DFT results

crystal  space group  system  functional  remark  volume per atom [Å³/atom]  experimental value
Zr8Si3Ge  P422  -  DFT-PBEsol  -  19.0  -
Mg2ZnCdSe4  Cm  (010)-plane biaxial strain: +2%  SOGGA  -  26.0  -
Pb3ZnSe4  I-42m  -  DFT-PBEsol  -  34.1  -
TiRuCu4  F-43m  -  DFT-HSE06  -  12.7  -
Zr2AuCu  Cmmm  -  MS-PBEl  -  18.4  -
Sc2AlGaW2O12  P-3  -  PET-OMAD-S (machine-learned potential)  -  10.6  -
Ti2PdN  P63/mmc  -  PET-MAD-S 1.6 (machine-learned potential)  -  12.6  -
GeS2 (germanium disulphide)  I-42d  (110)-plane biaxial strain: +2.4%  DFT-HSE06  -  25.3  unstrained GeS2 (I-42d): volume = 22.88 Å³/atom (diffraction)
BaTaNbF6  P312  -  DFT-PBEsol  -  14.8  -
ZrGe (zirconium monogermanide)  Cmcm  -  vdW-DF-cx  -  18.6  -
Zr4AgSnC2  P-6m2  -  BEEF-vdW  -  18.0  -
Ga2SeTe2  Imm2  (001)-plane biaxial strain: +3%  DFT-PBEsol  -  29.7  -
Mg2SeTe  P4/mmm  -  vdW-DF2  -  25.9  -
Sr2CuO3 (distrontium copper trioxide)  Immm  +2% strain applied along the [001] axis  DFT-HSE06  -  14.6  unstrained Sr2CuO3 (Immm): volume = 14.54 Å³/atom (diffraction)
CoPtGeSi  Pmc2_1  -  DFT-r2SCAN  -  13.9  -
Mo2Sn3Sb  Fmm2  -  PET-OMat-S (machine-learned potential)  -  21.0  -
Mg2Sn4Se5Te  P3m1  -  MACE-MPA-0 (machine-learned potential)  -  26.6  -
AlN  P42/mnm  +2% biaxial strain in the (110) plane  DFT (LDA)  -  10.9  unstrained AlN (P63mc): volume = 10.43 Å³/atom (diffraction)
Na2CdSnBr6  R3  -  vdW-DF3-opt1  -  29.8  -
YAl3O6  R3  +1.5% uniaxial strain along [0001]  PET-OMAD-S (machine-learned potential)  -  9.7  -
Tl2ZrCl4IBr  Cm  (001)-plane biaxial strain: +4.5%  DFT-PBEsol  -  32.0  -
Ag5BiF8  C2/m  -  SevenNet-0 (machine-learned potential)  -  17.6  -
GeInSbSe  P3m1  -  PBEsol+D3(BJ)  doubtful: it relaxed to a cell whose proportions differ from the given one's by over 8%  26.9  -
Ba10CaLa  I4/mmm  +2% biaxial strain in the (100) plane  DFT-PBEsol  -  55.4  -